With HSE06, we obtain for the (11-20) facet of ordered Rb0.5K2.5P [P3m1] (11.3 Å thick film) a calculated minimum direct band gap of 0.461 eV.
Calculations on Zr2TiS6 [C2/m] with LDA yield a calculated minimum direct band gap of 0.517 eV.
With N12, we obtain for the (311) facet of diamond cubic Si (9.8-Å-thick slab passivated with hydrogen) a calculated minimum direct band gap of 1.588 eV. In the lab, bulk Si (diamond, Fd-3m) shows a smallest direct gap of 3.4 eV (approximate).
With HSE03+SOC, we obtain for the (100) facet of Na3Tl2Br5 [C2/m] (6.3 Å thick film) a calculated minimum direct band gap of 3.611 eV.
Calculations on the (110) facet of MgAgP [F-43m] (6.4 Å thick film) with HSE06 yield a calculated minimum direct band gap of 0.609 eV.
Calculations on a freestanding sheet of GeS [P3m1] (3-layer slab) with LDA yield a calculated minimum direct band gap of 1.403 eV. In experiments on bulk GeS (Pnma), the smallest direct gap is 1.7 eV (single crystal, 20 K, photoreflectance).
Calculations on AgH3NBr [P21/m] with r2SCAN+D3(BJ)-ATM yield a calculated minimum direct band gap of 2.967 eV.
With HSE06, we obtain for Rb2AuCl [R-3m] a calculated minimum direct band gap of 3.536 eV.
Calculations on the (11-20) facet of MgAs2O6 [P-31m] (4.8 Å thick film) with HSE06 yield a calculated minimum direct band gap of 3.983 eV.
Calculations on the (100) facet of CsRb2MgBr5 [Immm] (10.5 Å thick film) with PBEsol yield a calculated minimum direct band gap of 3.402 eV.
With HSE06, we obtain for Ba4Bi2S [C2/m] a calculated minimum direct band gap of 0.815 eV and a harmonic mean of the directional hole effective masses of 0.282 m0.
With optB88-vdW, we obtain for a sheet of Te2O3F2 [P-1] (2 layers) a calculated minimum direct band gap of 3.725 eV.
With LDA, we obtain for BaCu2Te2 [Pnma] a calculated minimum direct band gap of 0.728 eV.
Calculations on a sheet of W2SeTe3 [Cm] (4 layers) with HSE06 yield a calculated minimum direct band gap of 0.794 eV.
Calculations on PbSbO2I [Cmcm] with HSE06 yield a calculated minimum direct band gap of 2.700 eV. Experiment gives PbSbO2I (alloy, I4/mmm) a band gap of 2.48 eV (UV/Vis diffuse reflectance).
Calculations on the (110) surface of Bi2SeO6 [Ccce] (5.3 Å film) with SCAN+rVV10 yield a calculated minimum direct band gap of 3.438 eV.
Calculations on a freestanding sheet of ThOHCl [R-3m] (2-layer slab) with HISS yield a calculated minimum direct band gap of 6.273 eV.
Calculations on the (100) facet of ordered Cd0.2Hg0.8Te [Imm2] (9.2 Å thick film) with HISS (remark: doubtful: the cells may differ in a second way, such as a distortion that only some of them made, so their differences needn't come from the stated change) yield a calculated minimum direct band gap of 1.668 eV. When bulk Cd0.2Hg0.8Te (alloy, F-43m) is measured, the band gap is 0.16 eV (298 K, optical absorption).
With PBEsol, we obtain for the (100) surface of ZnO [Pnma] (19.8 Å film) a calculated minimum direct band gap of 0.868 eV. In experiments on bulk ZnO (adamantine, P63mc), the band gap is 3.3 eV (300 K).
Calculations on the (11-20) facet of FrScSe2 [P63/mmc] (4.0 Å thick film) with vdW-DF2 yield a calculated minimum direct band gap of 2.241 eV.
With SOGGA, we obtain for the (100) facet of ordered Hg0.8Zn0.2S [I-4m2] (4.1 Å thick film) a calculated minimum direct band gap of 1.310 eV.
With vdW-DF3-opt1, we obtain for Mg2Sn2GeO8 [C2/m] a calculated minimum direct band gap of 2.525 eV.
With HSE06, we obtain for BaCaSi [Pnma] a calculated minimum direct band gap of 0.671 eV.
Calculations on the (111) facet of Cs2PoI6 [Fm-3m] (20.3 Å thick film) with LAK yield a calculated minimum direct band gap of 2.150 eV.
With HSE06, we obtain for the (010) facet of Li2PbO3 [C2/c] (9.3 Å thick film) a calculated minimum direct band gap of 2.871 eV.
With sX-LDA, we obtain for Rb2PdBr4Cl2 [I4/mmm] a calculated minimum direct band gap of 1.303 eV.
With HISS, we obtain for the (101) facet of MgGa2Te4 [I-42m] (5.4 Å thick film) a calculated minimum direct band gap of 2.253 eV.
Calculations on the (11-20) facet of NaGeBiTe3 [P3m1] (6.5 Å thick film) with HISS yield a calculated minimum direct band gap of 1.227 eV.
Calculations on the (100) facet of Sr2TiO3F2 [P4/nmm] (7.5 Å thick film) with BEEF-vdW yield a calculated minimum direct band gap of 3.469 eV.
With PBEsol, we obtain for the (010) facet of ordered Ga0.5Al0.5N [Cm] (6.3 Å thick film) a calculated minimum direct band gap of 2.317 eV.
With HSE06, we obtain for the (100) facet of Sr2CeO4 [Pbam] (6.1 Å thick film) a calculated minimum direct band gap of 3.049 eV.
With HISS+SOC, we obtain for CaZrV2O8 [I-4m2] a calculated minimum direct band gap of 4.789 eV.